DFT results

Task: estimate the PBEsol result for TaNb2C3 (P-3m1).
Answer: lowest Γ-point phonon frequency excluding acoustic modes (imaginary reported as negative) 125.8 cm-1

Q: What does PBEsol give for the (1 1 0) surface of ordered Sn₀.₅Ge₀.₅ (No. 216) (10.8 Å film with H-terminated surfaces)?
A: The CBM depth below vacuum is 3.93 eV.

Q: What does PBE give for the (1 0 0) surface of titanium(IV) oxide-II (4.5 Å thick film)?
A: The E_surf is 1.03 J/m2.
Measurements on TiO2 (rutile, P42/mnm) find a mean surface energy of 2.2 J/m² (calorimetry).

Q: What does PBE give for a B_Si center in willemite-II trisilicon tetranitride (No. 220) (sublattice concentration 1/12)?
A: The energy of substitution is 2.42 eV.

Task: estimate the PBE result for the (11-20) surface of NiCuAl (P3m1) (5.3 Å film).
Answer: work function 3.99 eV

Q: What does LDA give for a sheet of SnGeS4 (I41/a) (2 layers)?
A: The effective mass of electrons is 0.24 m_0.

Task: estimate the MACE-MPA-0 (machine-learned potential) result for Ta2Nb2CN3 (C2/m).
Answer: lowest Γ-point phonon frequency excluding acoustic modes (imaginary reported as negative) 128.3 cm-1

Task: estimate the PBE result for NiSi2 (Fm-3m).
Answer: cell volume per atom 13.5 Å³/atom
Experimentally, it has a volume of 13.17 Å³/atom (diffraction).

Task: estimate the PBEsol result for Nb₂V₃TaN₆ (No. 174).
Answer: ΔH_f -1.29 eV atom⁻¹

Q: What does PBE+D3(BJ) give for a two-dimensional (2D) nanosheet of NbScS₄ (No. 10) (layer count 2)?
A: The energy of cleavage is 0.51 J/m2.

Q: What does PBEsol give for a Ti_In center (site 1 of 2) in In₂CuLiSe₄ (No. 82) (x_Ti = 12.5%)?
A: The net spin magnetization integrated over the cell is 0.926 Bohr magnetons and the maximum spin magnetic moment on a single atom is 0.601 Bohr magnetons.

Q: What does LAK give for the (1 0 0) surface of LiC (No. 71) (10.9 Å thick film)?
A: The computed E_g^dir is 3.945 eV.